corundum-type Ga2O3, at 12 GPa by GGA-PBEsol -> Hill-averaged shear modulus GH 107.9 GPa, E_Hill 285.7 GPa, C11 451.3 GPa, C12 222.7 GPa, C13 179.1 GPa; vs measured: Ga2O3 (R-3c): Young's modulus 283.4 GPa (film, (0001) face, nanoindentation); Ga2O3 (β, C2/m) at ambient pressure: shear modulus 88 GPa (298 K, Voigt average of measured single-crystal stiffnesses)
B1 CaS by GGA-PBEsol -> cell length a 5.639 Å, density 2.673 g/cm³, average nearest-neighbor distance 2.819 Å, mean S–neighbor distance (6 nearest neighbors) 2.819 Å; vs measured: a = 5.689 Å (powder, X-ray diffraction), density 2.59 g/cm³ (cubic, 298 K)
BAlN2 (P-4m2, no. 115) by GGA-PBEsol -> C33 516.0 GPa, C44 212.3 GPa, Poisson's ratio from the Hill-averaged bulk and shear moduli 0.228, Vickers hardness HV from an empirical formula 26.93 GPa, polycrystalline P-wave velocity 12.22 km/s, aggregate shear-wave velocity VS 7.256 km/s
AuIn2 (Fm-3m), at 8 GPa by WC -> calculated band gap 0.00 eV; vs measured: AuIn2 (Fm-3m) at ambient pressure: band gap 0 eV (a metal, no gap)
OsO2 (P42/mnm, no. 136) by optB88-vdW -> electronic density of states near the Fermi level (within about 0.2 eV) 0.494 states/eV per atom
ordered Mg0.5Hg0.5S (P-4m2, no. 115), [001] axis strained uniaxially by -1% by PBE+D3(BJ) -> direction-averaged hole mass mh (harmonic mean) 0.344 mₑ, E(ε) − E(0) 0.158 meV per atom, uniaxial stress (tension positive) -0.201 GPa
shandite-type Ni3Sn2S2 (R-3m) by GGA-PBE -> formation enthalpy -0.39 eV atom⁻¹
CsCl-type ZrZn by GGA-PBEsol -> Poisson's ratio from the Hill-averaged bulk and shear moduli 0.315, polycrystalline P-wave velocity 5.045 km/s, aggregate shear-wave velocity VS 2.620 km/s, θD from elastic constants 333.9 K